{"compound": "Sr3SnRuO7", "space_group": "I4mm", "method": "r²SCAN", "ΔE_f [eV/atom]": -2.38}
{"compound": "LaNiC2", "space_group": "Cc", "method": "r²SCAN", "E-modulus [GPa]": 188}
{"compound": "NiPtTe2", "space_group": "R-3m", "method": "r²SCAN", "rigidity modulus [GPa]": 18, "E-modulus [GPa]": 48}
{"compound": "CoFeNiO4", "space_group": "Cm", "method": "r²SCAN+U", "ΔE_f [eV/atom]": -1.38}
{"compound": "TiOF", "space_group": "Pna21", "method": "r²SCAN+U", "transport spin polarization for the optimal current direction [%]": 0.0, "maximum altermagnetic splitting ΔE_max [eV]": 0.00, "average altermagnetic spin splitting [eV]": 0.000, "energy gain of the most stable altermagnetic configuration over the lowest non-altermagnetic one [meV per magnetic atom]": -1.0}
{"compound": "Bi2F3MnO3", "space_group": "Pc", "method": "r²SCAN+rVV10", "largest atomic magnetic moment [μB]": 3.16, "energy of the lowest non-ferromagnetic order relative to the ferromagnetic state [meV per magnetic atom]": -3.5}
{"compound": "LaMgO6RuSr", "space_group": "R3", "method": "r²SCAN", "largest atomic magnetic moment [μB]": 1.54, "volume magnetization μ_0M [T]": 0.00, "energy of the lowest non-ferromagnetic order relative to the ferromagnetic state [meV per magnetic atom]": -33}
{"compound": "Li2MnF5", "space_group": "P-1", "method": "r²SCAN+rVV10", "mass per unit volume [g/cm3]": 3.41, "formation energy ΔE_cp relative to the most competing phases [meV atom⁻¹]": 33, "E_coh [eV/atom]": 4.42}
{"compound": "Ca3Ga2Si4Tb7", "space_group": "C2", "method": "r²SCAN", "remark": "4f levels left out", "calculated band gap E_g [eV]": 0.00}
{"compound": "CuNSr", "space_group": "P-6m2", "method": "r²SCAN", "mass per unit volume [g/cm3]": 6.04, "formation energy ΔE_cp relative to the most competing phases [meV atom⁻¹]": 403, "E_coh [eV/atom]": 3.64, "total DOS at the Fermi energy [per eV per atom]": 0.04}
{"compound": "La3Pd2Sn3", "space_group": "Cmcm", "method": "r²SCAN", "mass per unit volume [g/cm3]": 7.69, "formation energy ΔE_cp relative to the most competing phases [meV atom⁻¹]": 9, "E_coh [eV/atom]": 4.68, "total DOS at the Fermi energy [per eV per atom]": 0.39}
{"compound": "Al3CaGeS5", "space_group": "P-3m1", "method": "HSE", "calculated band gap E_g [eV]": 1.05}
{"compound": "B2Mn", "space_group": "R-3m", "experiment": "B2Mn (hexagonal, P6/mmm): density = 5.3 g/cm³ (298 K)", "method": "r²SCAN", "mass per unit volume [g/cm3]": 5.33, "formation energy ΔE_cp relative to the most competing phases [meV atom⁻¹]": 80, "E_coh [eV/atom]": 5.46, "total DOS at the Fermi energy [per eV per atom]": 0.30}
{"compound": "Ba2CoO6Ta", "space_group": "P4/mbm", "method": "r²SCAN+U", "calculated band gap E_g [eV]": 1.58}
{"compound": "Ca3Mg3Sb4", "space_group": "P3m1", "method": "HSE", "calculated E_g (direct) [eV]": 1.98}
{"compound": "Li2BaPbO4", "space_group": "C2/m", "method": "r²SCAN", "volume per atom [Å^3/atom]": 13.9}
{"compound": "Ca2CdS4Sn", "space_group": "Pmm2", "system": "gap: HSE06, wavelength: 589, thickness: 500", "method": "r²SCAN", "calculated Kane energy at the minimum direct band gap [eV]": 3.86}
{"compound": "FeO2Rb", "space_group": "Pna21", "experiment": "FeO2Rb (Pbca): ordered moment = 3.925 μB (for Fe, neutron powder diffraction)", "method": "r²SCAN+U", "largest atomic magnetic moment [μB]": 3.67, "volume magnetization μ_0M [T]": 0.00, "energy of the lowest non-ferromagnetic order relative to the ferromagnetic state [meV per magnetic atom]": -332.7}
{"compound": "Mn2Ta4Zn13", "space_group": "P4mm", "method": "r²SCAN", "mass per unit volume [g/cm3]": 9.79, "formation energy ΔE_cp relative to the most competing phases [meV atom⁻¹]": 107, "E_coh [eV/atom]": 3.05, "total DOS at the Fermi energy [per eV per atom]": 0.33}
{"compound": "Cu2Mg3Sc4", "space_group": "I4/mmm", "system": "ISPIN = 1", "method": "r²SCAN", "ΔE_f [eV/atom]": -0.09}
{"compound": "Ir6Mn6Tc", "space_group": "P4/m", "method": "r²SCAN", "ΔE_f [eV/atom]": -0.41}
{"compound": "hcp Co", "experiment": "density = 8.8 g/cm³ (hcp, 298 K), cohesive energy = 4.44 eV per atom (sublimation energy)", "method": "r²SCAN", "mass per unit volume [g/cm3]": 9.21, "formation energy ΔE_cp relative to the most competing phases [meV atom⁻¹]": 34, "E_coh [eV/atom]": 4.70, "total DOS at the Fermi energy [per eV per atom]": 0.79}
{"compound": "NiPd", "space_group": "R-3m", "method": "r²SCAN", "mass per unit volume [g/cm3]": 10.44, "formation energy ΔE_cp relative to the most competing phases [meV atom⁻¹]": 49, "E_coh [eV/atom]": 4.34, "total DOS at the Fermi energy [per eV per atom]": 0.49}
{"compound": "Ba2FeO4", "space_group": "P21/c", "method": "r²SCAN+U", "magnetic moment per atom [μ_B/atom]": 0.00}